| Compound | Functional | Volume [A^3/atom] | lab value |
|---|---|---|---|
| cinnabar-type HgTe | PET-OMAD-S+D3(BJ) (machine-learned potential) | 27.6 | HgTe (F-43m): volume 34.01 Å³/atom (diffraction) |